Simulation summary

Al₂PAs [P3m1]; r2SCAN; a-axis lattice constant 3.932 Å; unit cell dimension c 6.466 Å; density 3.066 g/cm3; mean distance to the closest neighbouring atom 2.395 Å; smallest first-neighbour distance of phosphorus 2.379 Å; longest P–X distance (X = first-shell neighbor) 2.394 Å
La₄SiGeS₂ [I-4m2]; PBEsol; Hill-averaged shear modulus GH 38.77 GPa; E_Hill 98.23 GPa; elastic stiffness coefficient c11 160.8 GPa; elastic stiffness coefficient c12 26.50 GPa; elastic stiffness coefficient c13 21.81 GPa; elastic stiffness coefficient c33 170.2 GPa
Pb₂GeSiSe₈ [C2/m]; PBEsol; E_f -0.16 eV/atom
W4Ru [I4/mmm]; r2SCAN; ρλ along the c-axis 7.057 10⁻¹⁶ Ω m²
Li₂MgGeSe₂S₂ [C2]; r2SCAN; static εr 7.0
MnZnCl₂ [C2/m], at the lattice parameters of MnHgCl₂; PBEsol; largest normal-mode wavenumber at the simulation cell's Brillouin-zone center 256.3 cm-1; largest local spin magnetic moment μ_spin 4.390 μB
ZrTiAg [I4mm], uniaxial strain ε = -1% along [100]; TM; mean density of states in a window of roughly ±0.2 eV centred on EF 0.702 states/eV per atom; Fermi-surface average of vF 3.202 10⁵ m/s; E_strain 0.601 meV/atom; uniaxial stress σ (positive in tension) -1.016 GPa
Mo₂RuAl [Immm]; HSE06; mean atomic volume 14.3 Å³/atom
NaIrTe₂ [P6₃/mmc], biaxially strained by -1.5% in the (0001) plane; r2SCAN; mean atomic volume 25.7 Å³/atom
Al₂Cu [Pmmm]; r2SCAN+D3(BJ)-ATM+SOC; mean atomic volume 14.1 Å³/atom; vs experimental value: Al2Cu (I4/mcm): volume = 14.96 Å³/atom (diffraction)
RbPtH2 [Cmcm]; r2SCAN (remark: doubtful: the k-mesh, or the interpolation on it, may be too coarse); mean density of states in a window of roughly ±0.2 eV centred on EF 0.129 states/eV per atom
In₄NP₂As [R3m], under an applied pressure of 2 GPa; HSE06; computed band gap 0.00 eV
FeAl₃ [P4₂/mnm]; PBEsol (remark: without LO-TO splitting); ω_max(Γ) 441 cm-1
WMoRu₄Rh₂ [Amm2], at the lattice parameters of WMoRu₄Ag₂; r2SCAN; bulk resistivity at room temperature 20.8 μΩ·cm
chalcopyrite AgAlS₂ [I-42d], +2.4% (001) biaxial strain, out-of-plane dimension fixed; PBEsol; E_strain 11.01 meV/atom; mean in-plane stress σ∥ (positive = tensile) 3.439 GPa
NbTiS₄ [P-1]; rVV10; mean density of states in a window of roughly ±0.4 eV centred on EF 0.509 states/eV per atom; largest normal-mode wavenumber at the simulation cell's Brillouin-zone center 373.1 cm-1
NiAl₄Ga [P4/mmm]; r2SCAN; frequency of the lowest Γ-point optical mode (negative values denote imaginary frequencies) 154.3 cm-1
Ta₂W₃Nb₂ [R-3m]; r2SCAN+SOC; computed band gap 0.00 eV
Ca₆Mg₃AgAu₂ [Cmmm]; LDA; mean atomic volume 25.0 Å³/atom
HfNbCr4 [F-43m]; HSE06; mean density of states in a window of roughly ±0.2 eV centred on EF 0.393 states/eV per atom; Hill-averaged shear modulus GH 70.75 GPa; E_Hill 193.1 GPa; elastic stiffness coefficient c11 302.8 GPa; elastic stiffness coefficient c12 204.9 GPa; elastic stiffness coefficient c44 90.57 GPa
Y₃Ni₂O₆ [I4/mmm]; PBEsol; E_f -2.67 eV/atom
Co3Pt3Ni2 [Fmmm]; PBEsol+DMFT; computed band gap 0.00 eV
Mg₄Cu₂In [R-3m]; BEEF-vdW; E_f -0.02 eV/atom
In₂CoSn [P6₃/mmc]; r2SCAN+SOC; total magnetic moment per atom 0.29 μB/atom
2H-TaSe2 [P63/mmc]; rVV10; mean atomic volume 23.1 Å³/atom; vs experimental value: volume = 21.58 Å³/atom (diffraction)
AgZn₂Ga [R3m], under +1.12% shear between [1-100] and [11-20]; PBEsol (remark: without LO-TO splitting); ω_max(Γ) 209 cm-1
ZrNbVW [F-43m]; MACE-MPA-0 (machine-learned potential); Hill-averaged shear modulus GH 16.32 GPa; E_Hill 47.35 GPa; elastic stiffness coefficient c11 259.8 GPa; elastic stiffness coefficient c12 111.8 GPa; elastic stiffness coefficient c44 1.34 GPa; Poisson's ratio from the Hill-averaged bulk and shear moduli 0.451
AlB₃N₃Sb [R3m]; r2SCAN; density 4.600 g/cm3; mean distance to the closest neighbouring atom 1.691 Å; a-axis lattice constant 2.824 Å; unit cell dimension c 35.00 Å; average of the 3 shortest interatomic distances from the Sb site 2.813 Å
Hf₂ZnN [P6₃/mmc], under an applied pressure of 3 GPa; rev-vdW-DF2; mean atomic volume 15.2 Å³/atom
MnFeSi4 [P4/mmm]; AM05; total magnetic moment per atom 0.03 μB/atom
Ni₂GeO₄ [Fd-3m], +2% (001) biaxial strain, out-of-plane dimension fixed; HSE06; frequency of the lowest Γ-point optical mode (negative values denote imaginary frequencies) 150.3 cm-1
SnS₂ [Pna2₁]; HSE06; computed band gap 2.86 eV; vs experimental value: SnS2 (2H polytype, hexagonal layered, P-3m1): band gap = 2.25 eV (single crystal, 300 K, FTIR optical absorption)